First-principles data

CuNbO3 (space group R-3c) by SevenNet-0 (machine-learned potential) => elastic constant C44 68.12 GPa, highest zone-centre vibration of the computed cell 782.9 cm⁻¹, Poisson's ratio (Hill average) 0.374, longitudinal speed of sound in a polycrystal 6.832 km/s, transverse speed of sound in a polycrystal 3.063 km/s, elastic Debye temperature 456.3 K
palladium by PBE => elastic constant C44 63.70 GPa [experiment: C44 = 71.73 GPa (single crystal, 300 K)]
CdZnSe2 (space group P3m1) by Stillinger-Weber (force field) => elastic constant C44 24.48 GPa, Poisson's ratio (Hill average) 0.286, longitudinal speed of sound in a polycrystal 4.250 km/s, transverse speed of sound in a polycrystal 2.326 km/s, elastic Debye temperature 263.9 K
CdAg (space group P-6m2, No. 187) by CHGNet 0.3.0 (machine-learned potential) => elastic constant C44 7.98 GPa, Poisson's ratio (Hill average) 0.441, longitudinal speed of sound in a polycrystal 2.675 km/s, transverse speed of sound in a polycrystal 0.871 km/s, elastic Debye temperature 109.4 K
wurtzite copper monochloride (space group P63mc, No. 186) by SevenNet-l3i5 (machine-learned potential) => elastic constant C44 8.60 GPa, Poisson's ratio (Hill average) 0.409, longitudinal speed of sound in a polycrystal 3.908 km/s, transverse speed of sound in a polycrystal 1.532 km/s, elastic Debye temperature 191.5 K [experiment: CuCl (F-43m): Debye temperature = 180 K (from elastic constants, from measured elastic constants with the piezoelectric term); CuCl (zincblende, F-43m): Poisson's ratio = 0.396 (Hill average from single-crystal stiffnesses, ultrasonic pulse), longitudinal speed of sound = 3.512 km/s (Hill average from single-crystal stiffnesses, ultrasonic pulse), transverse speed of sound = 1.456 km/s (Hill average from single-crystal stiffnesses, ultrasonic pulse)]
In2RhLi (space group Fm-3m, No. 225) by PBEsol => elastic constant C44 72.36 GPa, Poisson's ratio (Hill average) 0.322, longitudinal speed of sound in a polycrystal 4.356 km/s, transverse speed of sound in a polycrystal 2.232 km/s, elastic Debye temperature 291.8 K
SiSn (space group P3m1) by PET-MAD-S 1.6 (machine-learned potential) => elastic constant C44 27.43 GPa, Poisson's ratio (Hill average) 0.272, Vickers hardness (empirical estimate) 4.652 GPa, longitudinal speed of sound in a polycrystal 4.691 km/s, transverse speed of sound in a polycrystal 2.627 km/s, elastic Debye temperature 289.1 K
Li3Cd (space group Fm-3m) by revPBE => elastic constant C44 18.76 GPa, Poisson's ratio (Hill average) 0.331
NiCoPd2 (space group P3m1, No. 156) by EAM (force field) => elastic constant C44 43.49 GPa, Poisson's ratio (Hill average) 0.357, longitudinal speed of sound in a polycrystal 4.766 km/s, transverse speed of sound in a polycrystal 2.247 km/s, elastic Debye temperature 318.9 K
ordered Sn0.5Ge0.4Si0.1 (space group R3m, No. 160) by SevenNet-l3i5 (machine-learned potential) => elastic constant C44 14.91 GPa
PtRuCo6C2 (space group P4/mmm, No. 123) by MACE-MPA-0 (machine-learned potential) => elastic constant C44 84.17 GPa
Mo3ZrNb2N6 (space group P3m1) by PET-OMat-S (machine-learned potential) => elastic constant C44 145.0 GPa, Poisson's ratio (Hill average) 0.386, longitudinal speed of sound in a polycrystal 6.514 km/s, transverse speed of sound in a polycrystal 2.808 km/s, elastic Debye temperature 426.3 K
ordered CdS0.5Se0.5 (space group R-3m, No. 166) by PBE => elastic constant C44 31.78 GPa, Poisson's ratio (Hill average) 0.302, longitudinal speed of sound in a polycrystal 4.103 km/s, transverse speed of sound in a polycrystal 2.187 km/s, elastic Debye temperature 259.0 K
AlGaInP3 (space group P3m1, No. 156) by PET-OMat-S (machine-learned potential) => elastic constant C44 35.46 GPa
ordered Sn0.375Si0.625 (space group P3m1, No. 156) by GFN1-xTB (tight binding) => elastic constant C44 11.56 GPa
ordered Ta0.5Nb0.5N (space group P321, No. 150) by SevenNet-l3i5 (machine-learned potential) => elastic constant C44 153.0 GPa, Poisson's ratio (Hill average) 0.305, longitudinal speed of sound in a polycrystal 6.348 km/s, transverse speed of sound in a polycrystal 3.363 km/s, elastic Debye temperature 492.7 K
PdRuCr6N2 (space group P4/mmm, No. 123) by SevenNet-l3i5 (machine-learned potential) => elastic constant C44 43.93 GPa
Co3Cu (space group R-3m, No. 166) by PET-OMat-S (machine-learned potential) => elastic constant C44 67.66 GPa, Poisson's ratio (Hill average) 0.301, longitudinal speed of sound in a polycrystal 5.617 km/s, transverse speed of sound in a polycrystal 2.999 km/s, elastic Debye temperature 447.2 K
ordered In0.5Al0.5As (space group P3m1, No. 156) by PET-OMat-S (machine-learned potential) => elastic constant C44 26.51 GPa, Poisson's ratio (Hill average) 0.266, Vickers hardness (empirical estimate) 4.619 GPa, longitudinal speed of sound in a polycrystal 4.579 km/s, transverse speed of sound in a polycrystal 2.585 km/s, elastic Debye temperature 287.3 K
hexagonal diamond elemental silicon by PET-MAD-S 1.6 (machine-learned potential) => elastic constant C44 45.97 GPa, Poisson's ratio (Hill average) 0.237, Vickers hardness (empirical estimate) 8.382 GPa, longitudinal speed of sound in a polycrystal 8.359 km/s, transverse speed of sound in a polycrystal 4.905 km/s, elastic Debye temperature 594.3 K [experiment: Si (Fd-3m): microindentation hardness = 1150 kgf/mm², longitudinal speed of sound = 8430 m/s, or 8.43 km/s, transverse speed of sound = 5420 m/s (average value); Si (diamond cubic, Fd-3m): Poisson's ratio = 0.28 (300 K, (100) orientation); Si (diamond, Fd-3m): Debye temperature = 650 K (0 K)]
MnNiC2O6 (space group R-3) by PET-OMat-S (machine-learned potential) => elastic constant C44 43.90 GPa, Poisson's ratio (Hill average) 0.290, longitudinal speed of sound in a polycrystal 6.833 km/s, transverse speed of sound in a polycrystal 3.713 km/s, elastic Debye temperature 571.9 K
Ga2RuLi (space group Fm-3m, No. 225) by PBE => elastic constant C44 85.11 GPa, Poisson's ratio (Hill average) 0.334
ordered MgS0.5Se0.5 (space group R-3m, No. 166) by SevenNet-0 (machine-learned potential) => elastic constant C44 29.21 GPa, Poisson's ratio (Hill average) 0.301, longitudinal speed of sound in a polycrystal 5.693 km/s, transverse speed of sound in a polycrystal 3.038 km/s, elastic Debye temperature 375.9 K
LuIn2Al (space group P4/mmm) by PBEsol => elastic constant C44 38.10 GPa, Poisson's ratio (Hill average) 0.273, longitudinal speed of sound in a polycrystal 3.772 km/s, transverse speed of sound in a polycrystal 2.107 km/s, elastic Debye temperature 251.4 K